## ZrNbN2 (P4/mmm, tetragonal)
DFT-PBEsol results
ρ_calc: 7.924 g cm⁻³
average nearest-neighbour interatomic distance: 2.231 Å
length of lattice vector a: 3.157 Å
length of lattice vector c: 4.462 Å
mean distance d_avg of the 6 nearest atoms from the Zr site: 2.232 Å

## La2Ag3Pd3Al4 (Amm2, orthorhombic)
vdW-DF-C09 results
volume per atom: 19.0 Å³/atom

## Sc2BN3 (P3m1)
DFT-PBEsol results
volume per atom: 11.6 Å³/atom

## Ag3CuAl8 (C222, orthorhombic), ε_biax = +1.6% in the (001) plane
LAK results
density of states within about 0.4 eV of the Fermi energy: 0.308 states/eV per atom

## paraelectric hexagonal yttrium manganite
revTPSS results
maximum local spin moment: 3.718 μB
experimental value: YMnO3 (hexagonal ferroelectric, P63cm): ordered moment 3 μB (for Mn, neutron diffraction)

## CsPbIClBr (Pmmm)
DFT-PBE results
average electron effective mass: 0.19 mₑ

## Cu2ScAl3O8 (R-3m, rhombohedral)
MACE-MPA-0 (machine-learned potential) results
single-crystal elastic constant C44: 55.58 GPa
Hill-averaged Poisson ratio: 0.314
longitudinal sound velocity vl (polycrystalline): 7.622 km s⁻¹
shear sound speed (polycrystalline): 3.972 km s⁻¹
ΘD (elastic): 608.4 K

## ordered Hf0.25Zr0.75O2 (P1, triclinic), +3% strain applied along the [001] axis
HSE06@PBE results
theoretical band gap Eg: 5.75 eV